Computed values

With PBEsol+DMFT, we obtain for LuTi2InC [P4/mmm] a largest long-lived d-shell local moment in the paramagnetic state of 0.252 μB, a max. instantaneous d moment of 1.606 μB and a quasiparticle mass enhancement of 1.271. Calculations on InCuSe2 [R-3m] with hybrid DFT (HSE06) yield a lowest optical phonon frequency at Γ (imaginary shown as negative) of 63.30 1/cm. Calculations on Ba2ZnAsSb [P21/m] with DFT (r2SCAN) yield a V/N of 35.3 Å^3/atom. Calculations on SrCaNI [R3m] with DFT (PBEsol) (remark: without LO-TO splitting) yield a highest optical phonon frequency at Γ of 367 1/cm. With SOGGA11, we obtain for LaGe5 [Immm] a V/N of 21.2 Å^3/atom. With DFT (r2SCAN), we obtain for NaMoTl2F6 [Fm-3m] ((111) in-plane biaxial strain of -1%) a V/N of 15.8 Å^3/atom. Measurements on unstrained NaMoTl2F6 (Fm-3m) find a volume of 16.17 Å³/atom (diffraction). With vdW-DF3-opt2, we obtain for YZn2Si2 [C2/m] (on the lattice of YAl2Si2) a D(E) averaged from about 0.2 eV below to about 0.2 eV above E_F of 0.309 states/eV per atom. With DFT (r2SCAN), we obtain for TiNb2N [P4/nmm] a V/N of 14.1 Å^3/atom. With HISS+SOC, we obtain for La6LuScO2 [Fm-3m] ((001) in-plane biaxial strain of +1%) a D(E) averaged from about 0.2 eV below to about 0.2 eV above E_F of 0.663 states/eV per atom, a strain-induced change in total energy of 1.561 meV per atom and an average in-plane normal stress (+ tensile, − compressive) of 0.890 GPa. Calculations on Hf2CuB2 [Cmmm] with DFT (PBEsol) yield a D(E) averaged from about 0.2 eV below to about 0.2 eV above E_F of 0.374 states/eV per atom, a VRH shear modulus G of 117.2 GPa, a Young's modulus E in the Hill approximation of 291.1 GPa, a Drude plasma energy ħω_p averaged over directions of 4.492 eV, an orientation-averaged ρλ product of 13.00 10⁻¹⁶ Ω m² and a Voigt-Reuss-Hill Poisson ratio ν_VRH of 0.241. With GAM, we obtain for NiCN2 [R-3m] ((0001) in-plane biaxial strain of -1.5%) a V/N of 10.2 Å^3/atom. In the lab, unstrained NiCN2 (P63/mmc) shows a volume of 9.98 Å³/atom (293 K, diffraction). Calculations on HgZn2Te3 [Imm2] with DFT (r2SCAN) (remark: without LO-TO splitting) yield a highest optical phonon frequency at Γ of 179 1/cm. Calculations on CSe2 [Cmce] (at a pressure of 1.5 GPa) with HSE06+D3 yield a crystallographic density D_x of 3.530 g/cm^3, an average nearest-neighbor distance of 1.687 angstrom, a shortest center-to-vertex distance in the C coordination polyhedron of 1.687 angstrom, a longest C bond length in the first coordination shell of 1.687 angstrom and a volume strain ε_V of -19.44 %. Calculations on In2NP [P3m1] ((0001) in-plane biaxial strain of +0.75%) with hybrid DFT (HSE06) yield a V/N of 20.4 Å^3/atom. With DFT (r2SCAN), we obtain for ordered AlAs0.5Sb0.5 [R3m] (under uniaxial strain of +1% in the [11-20] direction, other dimensions fixed) an average nearest-neighbor distance of 2.523 angstrom, a shortest center-to-vertex distance in the As coordination polyhedron of 2.469 angstrom and a longest As bond length in the first coordination shell of 2.546 angstrom. Calculations on NaCl-type BaO (at a pressure of 8 GPa) with hybrid DFT (HSE06) yield a calculated bandgap energy of 3.02 eV. When BaO (Fm-3m) at ambient pressure is measured, the band gap is 4.2 eV (single crystal). With r²SCAN+SOC, we obtain for TaZrMo2P4 [Amm2] a V/N of 15.8 Å^3/atom. Calculations on MgCd4SeTe4 [Imm2] with r²SCAN0 yield a calculated smallest direct gap of 2.572 eV. Calculations on ordered Hf0.5Zr0.5Rh3 [P4/mmm] with HISS+SOC yield a calculated bandgap energy of 0.00 eV. Calculations on zircon-type HfSiO4 (uniaxial [001] strain of +1.5%) with DFT (r2SCAN) yield a calculated smallest direct gap of 6.382 eV. Calculations on CaPt5 [P6/mmm] with r²SCAN-L yield a V/N of 18.5 Å^3/atom. With r²SCAN+D3(BJ), we obtain for FrNa2AsO4 [I-42m] a low-frequency dielectric constant of 6.6. With HISS, we obtain for BaZnGa [C2/m] (remark: doubtful: it relaxed to a cell whose proportions differ from the given one's by over 8%) a calculated bandgap energy of 0.00 eV. Calculations on LiVF6 [C2/m] with r²SCAN+D3(BJ) (remark: without LO-TO splitting) yield a highest optical phonon frequency at Γ of 692 1/cm.